Calculated properties

| formula | symmetry | system | theory | remark | result | experimental value |
|---|---|---|---|---|---|---|
| C5H10N2NiO8 | P-1 | - | r2SCAN+rVV10+SOC | - | largest spin moment on one atom 1.702 μB; largest orbital moment on one atom, in size 0.080 μB | - |
| C6H2Cl2O4 | P21/c | - | PBEsol+D3(BJ) | - | hole mass (harmonic mean over directions) 2.101 m_e | - |
| YCr2Ga2 | I4/mmm | - | MS1 | - | net moment 0.00 μB/atom | - |
| palladium silicide (Pd2Si) | P-62m | (10-10)-plane biaxial strain: +1% | hybrid DFT (HSE06) | - | computed band gap 0.00 eV | unstrained Pd2Si (P-62m): band gap 0 eV (a metal, no gap) |
| B20 chromium monogermanide | - | (001) in-plane biaxial strain of -3%, no out-of-plane cell relaxation | rSCAN | - | net moment 0.87 μB/atom | - |
| BeIn2SiN4 | I-42m | - | DFT-LDA | doubtful: it includes the strain energy of another functional's geometry | energy of formation -0.68 eV/atom | - |
| Cu3Ag | Pmmn | on the lattice of Cu3In | DFT (PBEsol) | - | density of states within about 0.2 eV of the Fermi level 0.340 states/eV per atom | - |
| NaSrSb | P63/mmc | +0.5% uniaxial strain parallel to [1-100] | hybrid DFT (HSE06) | - | computed band gap 0.26 eV | - |
| TiNb2WSe8 | Pmm2 | - | r2SCAN+D3(BJ) | - | density 6.656 g/cm³; mean distance to the nearest neighbour 2.559 Å; lattice constant a 3.422 Å; lattice constant b 12.88 Å; lattice constant c 5.939 Å; mean distance from the Ti site to its 6 nearest neighbours 2.565 Å | - |
| KGdTe4 | P4/nbm | - | DFT (PBEsol) | - | volume 33.3 Å³/atom | volume 33.85 Å³/atom (diffraction) |
| ZrSe2O6 | P-3m1 | (0001)-plane biaxial strain: -1.5% | r2SCAN+D3(BJ) | - | strain normal to the (0001) plane 2.427 % | - |
| ordered In0.5Al0.5P0.25As0.75 | P3m1 | - | DFT (PBEsol) | - | hole mass (harmonic mean over directions) 0.145 m_e | - |
| Fe2CoPd3Ni2 | R3m | at 6 GPa | DFT (r2SCAN) | - | lattice constant a 2.620 Å; lattice constant c 50.14 Å; density 10.15 g/cm³; mean distance to the nearest neighbour 2.508 Å; shortest distance from Pd to its first shell of neighbours 2.596 Å; longest distance from Pd to its first shell of neighbours 2.811 Å | - |
| Hf2ZrTiSe8 | P2 | +0.8% biaxial strain in the (100) plane | r2SCAN+D3(BJ) | - | longest distance from Ti to its first shell of neighbours 2.593 Å; strain normal to the (100) plane -0.358 % | - |
| Zr2N2O | C2/m | - | DFT (r2SCAN) | - | shortest distance from O to its first shell of neighbours 2.206 Å; longest distance from O to its first shell of neighbours 2.453 Å | - |
| Pb2CdSn3S6 | C2/m | - | PET-MAD-S 1.6 (machine-learned potential) | - | energy of formation -0.56 eV/atom | - |
| SrPd2AsP3 | Imm2 | +1.6% biaxial strain in the (010) plane | DFT (r2SCAN) | - | computed band gap 0.00 eV | - |
| ordered InZrSe1.5S1.5 | Pm | - | SCAN+rVV10 | - | density of states within about 0.2 eV of the Fermi level 0.513 states/eV per atom | - |
| PbHgZnTe3 | I4mm | at 3 GPa | DFT (PBEsol) | - | computed band gap 0.00 eV | - |
| nickel disulfide (NiS2) | P63mc | -2.4% uniaxial strain parallel to [11-20] | r2SCAN+D3(BJ) | - | lattice constant a 3.322 Å; lattice constant c 10.20 Å; density 4.253 g/cm³; mean distance to the nearest neighbour 2.233 Å; shortest distance from S to its first shell of neighbours 2.232 Å; longest distance from S to its first shell of neighbours 2.250 Å | unstrained NiS2 (Pa-3): density 4.45 g/cm³ (pycnometry) |
| SrCd4Mg | P4/mmm | - | PBEsol+SOC | - | density of states within about 0.2 eV of the Fermi level 0.388 states/eV per atom | - |
| ordered WReSe2.5Te1.5 | P3m1 | - | TM | - | density of states within about 0.4 eV of the Fermi level 0.446 states/eV per atom; spin polarisation near the Fermi level 10.96 %; largest spin moment on one atom 0.620 μB | - |
| ZrSn3Se8 | P-3m1 | - | PBEsol0 | - | computed band gap 1.53 eV | - |
| Fe2Co5Ni5 | C2/m | (010)-plane biaxial strain: -0.5% | DFT (PBEsol) | - | lattice constant a 10.33 Å; lattice constant b 3.528 Å; lattice constant c 7.702 Å; density 9.238 g/cm³; mean distance to the nearest neighbour 2.418 Å; shortest distance from Ni to its first shell of neighbours 2.416 Å | - |